First-principles data

Experimentally, PbHfO3 (orthorhombic perovskite, Pbam) has a bulk modulus of 142 GPa.
Task: estimate the SevenNet-l3i5 (machine-learned potential) result for cubic perovskite PbHfO3 (started as Pmmm).
Answer: bulk modulus K 166 GPa

Task: estimate the GLLB-SC result for K1 O6 Sn2 Y1 [Amm2] (at 2.5 GPa).
Answer: theoretical smallest valence-to-conduction band gap at the same k-point 4.483 eV

Task: estimate the PBE result for Ag1 Cu2 Ir1 [P2/m].
Answer: mean atomic volume 14.2 Å³/atom

Q: What does rSCAN give for ordered WSe1.5Te0.5 [P-3m1] (remark: doubtful: it includes the strain energy of another functional's geometry)?
A: The formation energy is -0.47 eV atom⁻¹.

Task: estimate the LDA result for WMoN2 [P3m1] (-1.6% biaxial strain in the (0001) plane).
Answer: density of states within about 0.2 eV of the Fermi energy 0.356 states/eV per atom

Task: estimate the SevenNet-0 (machine-learned potential) result for Cu5 Ni1 Sn2 [Pmm2] (+1.6% uniaxial strain along [010]).
Answer: mean atomic volume 14.1 Å³/atom

Task: estimate the r2SCAN+rVV10 result for SnSiTe [P4/nmm].
Answer: mean atomic volume 24.8 Å³/atom

Q: What does PET-OMat-S (machine-learned potential) give for nickeline (NiAs) (at 7.5 GPa) (remark: without LO-TO splitting)?
A: The highest Γ-point phonon frequency is 307 1/cm.

Task: estimate the r2SCAN+rVV10 result for HfPtSe4 [C2/m].
Answer: mean atomic volume 23.9 Å³/atom

Q: What does PBEsol give for As1 Nb4 P5 Ta2 [Cm] (+1% uniaxial strain along [010])?
A: The theoretical energy gap is 0.00 eV.

Q: What does MS2 give for ordered TiNCl0.5Br0.5 [Pmm2] (-1.5% biaxial strain in the (001) plane)?
A: The theoretical energy gap is 1.02 eV.

Q: What does r²SCAN give for Cu1 Ga1 S1 Se1 [Cc] (-1.2% biaxial strain in the (100) plane)?
A: The orientationally averaged effective hole mass (harmonic average) is 0.308 mₑ.

Task: estimate the PBE0 result for LuScO3 [P3m1].
Answer: theoretical smallest valence-to-conduction band gap at the same k-point 6.185 eV

Q: What does PBEsol give for Ga1 N2 Y1 [R-3m]?
A: The frequency of the lowest Γ-point optical mode (negative values denote imaginary frequencies) is 91.59 1/cm, the one-third of the trace of the high-frequency dielectric tensor is 9.053 and the static refractive index n(0) averaged over directions is 3.009.

Task: estimate the PBEsol result for Al2 O6 Sr1 Ti1 [R32] (at 3 GPa) (remark: doubtful).
Answer: CBM effective mass 1.76 mₑ

Task: estimate the PBE result for Co3 Fe1 Ni3 Pd1 [P4mm].
Answer: theoretical density 9.177 g/cm^3, average nearest-neighbor distance 2.509 Å, unit-cell parameter a 3.591 Å, lattice parameter c 7.230 Å and avg. NN distance at the Pd site (12 neighbors) 2.573 Å

Task: estimate the PBEsol result for crednerite CuMnO2 (+1.5% uniaxial strain along [010]).
Answer: longest O–neighbour distance in the first coordination sphere 1.940 Å

Task: estimate the LDA result for Bi1 Cl1 Nb1 [R3m].
Answer: ⟨v_F⟩ 4.670 10⁵ m/s

Task: estimate the PBEsol result for Cs2 F6 Mo1 Na1 [Fm-3m].
Answer: maximum local spin moment 2.510 Bohr magnetons

In the lab, La1 Mn2 Si2 (I4/mmm) shows an ordered moment of 2.74 μB (for Mn, 4.2 K, neutron powder diffraction).
Q: What does RPBE give for La1 Mn2 Si2 [I4/mmm]?
A: The density of states within about 0.2 eV of the Fermi energy is 0.643 states/eV per atom, the spin polarization ratio near the Fermi energy is -25.13 % and the maximum local spin moment is 2.017 Bohr magnetons.

Task: estimate the SevenNet-l3i5 (machine-learned potential) result for Li2Mn3GaO8 [R-3m] (at 8 GPa).
Answer: mean atomic volume 9.8 Å³/atom

Q: What does MACE-MPA-0 (machine-learned potential) give for Al1 As3 Ga2 [I-4m2]?
A: The frequency of the lowest Γ-point optical mode (negative values denote imaginary frequencies) is 76.77 1/cm.

Task: estimate the r²SCAN result for a 2D form of Hf4 Se10 Sn1.
Answer: EA 5.32 eV

Task: estimate the r²SCAN result for VNbO2Se2 [Cmmm].
Answer: density of states within about 0.4 eV of the Fermi energy 0.480 states/eV per atom and maximum local spin moment 1.736 Bohr magnetons